Computed values

zeta′-Au5Sn, (11-20) plane strained biaxially by -3%
functional: PBEsol
remark: doubtful
energy relative to the unstrained structure: 13.56 meV/atom

CoPt3Al2 [P4mm]
functional: MACE-MPA-0 (machine-learned potential)
lowest optical-branch frequency at the BZ center (negative for an imaginary mode): 40.84 cm^-1

RbKSrCr2O8 [R3m], (0001) plane strained biaxially by +3%
functional: r2SCAN+rVV10
energy relative to the unstrained structure: 6.808 meV/atom
mean biaxial stress (tension positive): 2.306 GPa

Pt3RuNi4 [Pmm2]
functional: AM05
DOS near EF (about ±0.2 eV): 1.613 states/eV per atom
spin polarization around the Fermi energy: -40.23 %
largest local spin magnetic moment μ_spin: 0.613 μB

PbSn2ZnS4 [P2/m], on the lattice of PbSn2ZnSe4
functional: r2SCAN
average nearest-neighbour interatomic distance: 2.729 Å
average nearest-neighbor distance at the 6-coordinate S site: 2.968 Å

Ag2Sn2SiGeSe8 [C2], (010) plane strained biaxially by -1%
functional: HSE06
calculated electronic band gap: 0.00 eV

HfZrN2 [P-6m2]
functional: PBEsol
average volume per atom: 11.6 Å^3/atom

Sr3MnN3 [P63/m]
functional: PBEsol
net spin moment: 0.17 μ_B/atom

BaPtCdGa2 [I-4m2], -2.25% uniaxial strain along [110]
functional: HSE06
calculated electronic band gap: 0.00 eV

BaTaCoO6 [P312], ferromagnetic alignment
functional: r2SCAN
net spin moment: 0.22 μ_B/atom

MgV2O6 [C2/m]
functional: PBEsol
lowest optical-branch frequency at the BZ center (negative for an imaginary mode): 93.84 cm^-1
one-third of the trace of the high-frequency dielectric tensor: 4.122
directionally averaged long-wavelength refractive index: 2.030

hexagonal ZnS, (11-20) plane strained biaxially by -1.5%
functional: CHGNet 0.3.0 (machine-learned potential)
remark: without LO-TO splitting
highest-frequency Γ mode without LO–TO splitting: 285 cm^-1
experiment: unstrained ZnS (F-43m): highest zone-centre phonon 276.9 cm⁻¹ (inelastic neutron scattering at room temperature)

K2MoOCl5 [I4mm], -3% uniaxial strain along [100], other dimensions held
functional: r2SCAN
calculated electronic band gap: 1.33 eV

W3Sn [Pm-3n]
functional: WC
DOS near EF (about ±0.2 eV): 0.532 states/eV per atom

PtAl [P63/mmc]
functional: PBEsol
bulk modulus B: 160 GPa

GeSnS2Te2 [P-3m1]
functional: LDA
remark: doubtful: it includes the strain energy of another functional's geometry
formation enthalpy: -0.10 eV atom⁻¹